When the SrCd2Sb2(11-20) surface in No. 164 (9.4 Å film) is calculated with r²SCAN, the IP is 4.11 eV.
We ran HSE on the GaAlSb2(11-20) surface in No. 160 (8.8 Å film) and found that its IP is 5.09 eV.
We ran rSCAN on a sheet of BeCl2 in P-3m1 (2 layers) and found that its IP is 8.03 eV.
We ran GGA-PBEsol on a sheet of WMoTe4 in C2/m (1 layer) and found that its IP is 4.74 eV.
When the (11-20) surface of GaAlN2 in P3m1 (7.9 Å film) is calculated with GGA-PBE (remark: doubtful: the cell isn't fully relaxed), the IP is 5.68 eV.
When a (010)-oriented surface of tantalum(V) oxide (Ta2O5) in No. 65 (13.1 Å film) is calculated with GGA-PBE, the IP is 5.60 eV.
When a free-standing 2D crystal of boron nitride (BN) in No. 187 (1 layer) is calculated with PBE0@PBE, the IP is 7.02 eV.
We ran GGA-PBE on the rocksalt strontium sulphide(110) surface in No. 225 (16.9 Å film) and found that its IP is 4.14 eV.
When a free-standing 2D crystal of BiSbTe3 in No. 10 (2 layers) is calculated with optB88-vdW, the IP is 5.04 eV.
We ran r²SCAN on the CsKF2(110) surface in No. 123 (11.4 Å film) and found that its IP is 5.54 eV.
When a free-standing 2D crystal of antimony tritelluride (Sb2Te3) in No. 62 (2 layers) is calculated with PBE+D3, the IP is 4.75 eV.
When a free-standing 2D crystal of α-germanium monoselenide in No. 62 (2 layers) is calculated with rev-vdW-DF2, the IP is 4.74 eV. Experimentally, GeSe (orthorhombic layered, Pnma) has an ionisation energy of 5.48 eV (XPS).